DFT results

r2SCAN+rVV10 run on Si(OH)2F2 (Pbca) finished: formation energy = -2.35 eV/atom
hybrid DFT (HSE06) run on monoclinic CaBiO2Cl (#11) finished: formation energy = -2.06 eV/atom
DFT (r2SCAN) run on rhombohedral LaCo4Ge3P9 (#146) finished: formation energy = -0.56 eV/atom
r2SCAN+rVV10 run on monoclinic NaBe2(BO3)F2 (#9) finished: formation energy = -2.98 eV/atom
DFT (r2SCAN) run on triclinic Rb2Pb2Si4O11 (#2) finished: formation energy = -2.54 eV/atom
DFT (r2SCAN) run on C14 ScOs2 finished: formation energy = -0.42 eV/atom
r2SCAN+rVV10 run on InCr3S6 (C2/m) finished: formation energy = -0.92 eV/atom
DFT (r2SCAN) run on tetragonal CaPt2Si2 (#139) finished: formation energy = -0.96 eV/atom
rev-vdW-DF2 run on 2H-NbS2 finished: formation energy = -1.14 eV/atom [measured: NbS2 (phase not stated): formation enthalpy = -356 kJ/mol (298.15 K)]
r2SCAN+rVV10 run on IrSBr (Pmmn) finished: formation energy = -0.43 eV/atom
r2SCAN+rVV10 run on trigonal Tl2Mg3Cl6 (#164) finished: formation energy = -1.76 eV/atom
DFT (r2SCAN) run on rhombohedral Na2Ca2Br3Cl3 (#146) finished: formation energy = -2.28 eV/atom
DFT (r2SCAN) run on tetragonal Zr2Pt (#139) finished: formation energy = -0.78 eV/atom
r2SCAN+rVV10 run on hexagonal Ba2SrI6 (#189) finished: formation energy = -2.05 eV/atom
r2SCAN+rVV10 run on trigonal Tl2HgZnS4 (#156) finished: formation energy = -0.41 eV/atom
r2SCAN+rVV10 run on Li3MgTeCl3 (R3m) finished: formation energy = -1.72 eV/atom
r2SCAN+rVV10 run on trigonal GeSiP2 (#156) finished: formation energy = -0.07 eV/atom
DFT (r2SCAN) run on Na4Nb3SbO12 (R-3) finished: formation energy = -2.49 eV/atom
r2SCAN+rVV10 run on tetragonal LiSnSe2 (#141) finished: formation energy = -0.81 eV/atom
r2SCAN+rVV10 run on tetragonal Tl4HgTe3 (#140) finished: formation energy = -0.27 eV/atom
DFT (r2SCAN) run on Zn3Se6O13 (C2/c) finished: formation energy = -0.93 eV/atom
r2SCAN+rVV10 run on cubic LiRaF3 (#221) finished: formation energy = -3.79 eV/atom
DFT (r2SCAN) run on tetragonal ThHfSn (#129) finished: formation energy = -0.47 eV/atom
r2SCAN+rVV10 run on cubic HoBi (#225) finished: formation energy = -1.10 eV/atom [measured: formation enthalpy = -224 kJ/mol, or -1.161 eV/atom (powder, 298 K, high-temperature direct synthesis calorimetry)]
r2SCAN+rVV10 run on tetragonal Na2HgSiS4 (#82) finished: formation energy = -0.92 eV/atom
r2SCAN+rVV10 run on rhombohedral CuSnCl3 (#161) finished: formation energy = -0.92 eV/atom
DFT (r2SCAN) run on hexagonal Mg2HgZn3 (#194) finished: formation energy = -0.12 eV/atom
r2SCAN+rVV10 run on triclinic Zn5SbTe3Br (#1) finished: formation energy = -0.45 eV/atom
DFT (r2SCAN) run on cubic Li2PdAl (#216) finished: formation energy = -0.51 eV/atom
DFT (r2SCAN) run on tetragonal TlBCl4 (#88) finished: formation energy = -1.14 eV/atom
DFT (r2SCAN) run on hexagonal La2Mg3Cd (#194) finished: formation energy = -0.22 eV/atom
r2SCAN+U run on rhombohedral Li2UO4 (#166) finished: formation energy = -2.72 eV/atom [measured: Li2UO4 (Pnma): formation enthalpy = -1968.2 kJ/mol (298.15 K)]